First-principles data

crystal & space group & case & method & remark & maximum zone-center phonon frequency (no LO-TO splitting) [1/cm] & experimental value \\
\hline
beta-Li3O4P & - & - & DFT (PBEsol) & without LO-TO splitting & 1025 & highest zone-centre phonon 1093 cm⁻¹ (powder, infrared absorption) \\
Be3Cd2Te5 & I-4m2 & - & PET-OMat-S (machine-learned potential) & without LO-TO splitting & 475 & - \\
C2H16Ga9N & P21 & - & r²SCAN+D3(BJ) & without LO-TO splitting & 3101 & - \\
ordered Si0.5Ge0.25Sn0.25 & Pmm2 & (001) biaxial strain, ε = +1.5% & GFN1-xTB (tight binding) & without LO-TO splitting & 446 & - \\
Mg2In6N & Fm-3m & - & PET-MAD-S 1.6 (machine-learned potential) & without LO-TO splitting & 194 & - \\
C5FeO5 & C2/c & at 1.5 gigapascals & PET-OMAD-S+D3(BJ) (machine-learned potential) & without LO-TO splitting & 2108 & C5FeO5 (C2/c) at ambient pressure: highest zone-centre phonon 2116 cm⁻¹ (120 K, Raman spectroscopy) \\
Al5AsGa3N7 & R3m & - & MACE-MPA-0 (machine-learned potential) & without LO-TO splitting & 789 & - \\
Co2SbZr & P63/mmc & - & DFT (PBEsol) & without LO-TO splitting & 259 & - \\
Ca2MgO6Rh & R-3 & - & SevenNet-l3i5 (machine-learned potential) & without LO-TO splitting & 658 & - \\
Al2Fe9Zn & P-3m1 & - & DFT (r2SCAN) & without LO-TO splitting & 368 & - \\
Co2PdPt & P3m1 & - & PET-OMat-S (machine-learned potential) & without LO-TO splitting & 279 & - \\
Al3N2P & Cmc21 & - & DFT (PBEsol) & without LO-TO splitting & 675 & - \\
Nb11W & Immm & - & PET-MAD-S 1.6 (machine-learned potential) & without LO-TO splitting & 186 & - \\
Ir3Pt2Rh & P3m1 & - & MACE-MPA-0 (machine-learned potential) & without LO-TO splitting & 190 & - \\
InLiO2 & R-3m & - & DFT (PBEsol) & without LO-TO splitting & 811 & - \\
F4O2TeTl2 & I4/m & - & SevenNet-l3i5 (machine-learned potential) & without LO-TO splitting & 737 & - \\
Au2CuSn & R3m & - & hybrid DFT (HSE06) & without LO-TO splitting & 170 & - \\
IrNi & I41/amd & - & DFT (PBEsol) & without LO-TO splitting & 256 & - \\
PS2ScSe2 & P1 & - & PET-OMat-S (machine-learned potential) & without LO-TO splitting & 551 & - \\
Al3Ru4W & Cmmm & - & PET-MAD-S 1.6 (machine-learned potential) & without LO-TO splitting & 363 & - \\
AlGeS3 & P-31m & - & PET-OMAD-S+D3(BJ) (machine-learned potential) & without LO-TO splitting & 413 & - \\
C23H11F5O2S2 & P-1 & at 1.5 gigapascals & PET-OMat-S+D3(BJ) (machine-learned potential) & without LO-TO splitting & 3233 & - \\
CuNiPdPt & F-43m & - & PET-OMat-S (machine-learned potential) & without LO-TO splitting & 208 & - \\
Ag4Mo & I4/m & - & MACE-MPA-0 (machine-learned potential) & without LO-TO splitting & 152 & - \\